First-principles data

Compound, Symmetry, Case, Method, Remark, Result, experimental value
monoclinic BiSbSeTe2, Cm, -, PBE+D3(BJ), -, configurational energy (P21/m ordering taken as zero) 1.269 meV atom⁻¹, -
cubic strontium magnesium tungstate, -, -, LDA, doubtful: it includes the strain energy of another functional's geometry, formation energy from the elements -3.13 eV atom⁻¹, -
tetragonal ordered Hf0.5Ti0.5O2, I-4m2, uniaxially strained by +3% along [001], RPBE, -, calculated bandgap 2.29 eV, "Hf0.5Ti0.5O2 (orthorhombic, Pbcn): optical gap 3.42 eV (film, annealed, indirect allowed transition, XPS Hf:Ti 0.38:0.62, optical absorption)"
tetragonal LuFe4C4, P42/n, -, PBE, -, net magnetization 0.00 μ_B/atom, -
MgY6Ag, P-6m2, -, PBE+SOC, -, mean atomic volume 29.0 Å^3/atom, -
Ruddlesden-Popper Sr2ZrO4, I4/mmm, at a pressure of 4 GPa, PBE, -, unit cell dimension a 4.108 Å; lattice parameter c 12.71 Å; density 5.119 g/cm^3; average nearest-neighbor distance 2.161 Å, -
BeO, F-43m, +0.8% biaxial strain in the (111) plane, r2SCAN, -, mean atomic volume 7.0 Å^3/atom, unstrained BeO (P63mc): volume 6.90 Å³/atom (diffraction)
rhombohedral magnesium tin nitride, R3m, -, PBE+D3(BJ), -, modulus of rigidity (Hill average) 51.88 GPa; aggregate Young's modulus Y (VRH) 135.2 GPa; C11 212.7 GPa; C12 84.71 GPa; C13 54.52 GPa; C33 215.6 GPa, -
AlNO4, P3121, -, PBEsol, -, electron effective mass 0.56 mₑ, -
defect chalcopyrite zinc gallium selenide, -, (001) in-plane biaxial strain of -2%, PET-OMat-S (machine-learned potential), -, ΔE vs. the undeformed cell 3.592 meV atom⁻¹; average of the two in-plane principal stresses (tension taken as positive) -1.171 GPa, -
trigonal Mo2ReS6, P3m1, at a pressure of 1.5 GPa, PBE+D3(BJ), -, mean atomic volume 16.7 Å^3/atom, -
orthorhombic WPtSi, Pnma, -, PBE, -, N(E) within ~0.4 eV of EF 0.572 states/eV per atom, -
trigonal Li2RhScO4, P-3m1, -, PBEsol, -, formation energy from the elements -2.02 eV atom⁻¹, -
tetragonal KLaTi2O6, P4/mmm, (001) in-plane biaxial strain of -2%, LDA, doubtful, hole effective mass mh* harmonically averaged over directions 1.172 mₑ, -
rhombohedral YInN2, R-3m, -, PBEsol, -, unit cell dimension a 3.407 Å; lattice parameter c 15.96 Å; density 7.193 g/cm^3; average nearest-neighbor distance 2.373 Å; minimum first-shell distance around Y 2.377 Å; distance from Y to its farthest first-shell neighbor 2.377 Å, -
orthorhombic HfNiGe2, Pmc21, (001) in-plane biaxial strain of +1.5%, r2SCAN, -, N(E) within ~0.2 eV of EF 0.517 states/eV per atom, -
rhombohedral ordered NiGe0.25Si0.75, R3, (0001) in-plane biaxial strain of +1%, LDA, -, calculated bandgap 0.00 eV, -
zinc-blende SiGe, F-43m, +1.6% biaxial strain in the (110) plane, PBE, -, ΔE vs. the undeformed cell 5.942 meV atom⁻¹; average of the two in-plane principal stresses (tension taken as positive) 2.647 GPa, -
tetragonal Pt5SnPb, P4/mmm, -, PET-MAD-S 1.6 (machine-learned potential), -, formation energy from the elements -0.22 eV atom⁻¹, -
WSeTe, -, isolated sheet, HSEsol, -, calculated smallest valence-to-conduction band gap at the same k-point 1.829 eV, -
Cu3Au-type Pt3Cd, -, -, PET-MAD-S 1.6 (machine-learned potential), -, bulk modulus B 180 GPa, -
HfZr3O8, Amm2, +0.75% biaxial strain in the (001) plane, PBE, -, calculated bandgap 3.97 eV, -
monoclinic InGa2AlO6, Cm, -, PBE+D3, -, formation energy from the elements -1.97 eV atom⁻¹, -
tetragonal Fe6PtGe, P4/mmm, uniaxially strained by -1.6% along [001], SevenNet-l3i5 (machine-learned potential), doubtful: it relaxed to a cell whose proportions differ from the given one's by over 8%, ΔE vs. the undeformed cell 0.483 meV atom⁻¹; stress along the uniaxial loading direction (positive for tension) -0.678 GPa, -
hexagonal CdZn2O3, P63mc, -, PBE, -, mean atomic volume 13.8 Å^3/atom, -
anti-CdCl2-type Cs2O, R-3m, -, HSE06, -, calculated bandgap 1.94 eV, band gap 2.0 eV (approximate)
orthorhombic tridymite (silica), C2221, "+2.4% strain along the [100] axis, no transverse cell relaxation", LDA, -, ΔE vs. the undeformed cell 1.530 meV atom⁻¹; stress along the uniaxial loading direction (positive for tension) 1.522 GPa, -
orthorhombic CsRbIn2BrCl5, Imm2, -, HSE06@PBE, -, calculated smallest valence-to-conduction band gap at the same k-point 2.347 eV, -
monoclinic Sc2GaAlO6, Cm, in the unit cell of In2GaAlO6, r2SCAN, doubtful: a label or description may not fit the structure that was computed, average distance from the Sc site to its first coordination shell 2.101 Å, -
tetragonal BaPd2P2, I4/mmm, C2/m before relaxation, PBEsol, -, density 7.320 g/cm^3; average nearest-neighbor distance 2.635 Å; unit cell dimension a 4.348 Å; lattice parameter c 19.78 Å; minimum Pd–neighbor distance d_min 2.421 Å, -
vanadium dioxide(B), -, -, revPBE, -, N(E) within ~0.4 eV of EF 0.414 states/eV per atom; near-EF spin polarization 94.74 %; largest single-site spin moment (m_max) 0.839 Bohr magnetons, -
HfSiO4, Cmmm, -, PBE0, -, calculated smallest valence-to-conduction band gap at the same k-point 4.321 eV, -